DFT results

tetragonal Sr4As2O (space group I4/mmm, tetragonal) ([110] axis strained uniaxially by -1.5%) was studied in HSE06@PBE, where its calculated direct band gap equals 1.980 eV.
orthorhombic TiZrHf2O8 (space group Cmm2, orthorhombic) ([100] axis strained uniaxially by -1%) was studied in MS2, where its calculated direct band gap equals 2.906 eV.
GeSi3O8 (space group Immm) (+1.5% biaxial strain in the (001) plane, other dimensions held) was studied in HSE06@PBE, where its calculated direct band gap equals 5.457 eV.
Within HSE06@PBE, trigonal WZrRb2Cl6 (space group P-3m1, trigonal) is found to have a calculated direct band gap of 0.969 eV.
Within LAK, tetragonal PbGeO2 (space group P4/nmm, tetragonal) is found to have a calculated direct band gap of 2.083 eV.
Pb2SSe (space group R-3m) was studied in DFT (PBEsol), where its calculated direct band gap equals 0.185 eV. In the lab, PbS0.5Se0.5 (alloy, Fm-3m) shows a band gap of 0.33 eV (300 K).
Within DFT-LDA, 2H-CuYO2 (space group P6_3/mmc, hexagonal) (under 9 GPa) is found to have a calculated direct band gap of 2.763 eV.
W2MoO9 (space group Cmmm) (+4.5% biaxial strain in the (001) plane) was studied in HSE06@PBE, where its calculated direct band gap equals 2.221 eV.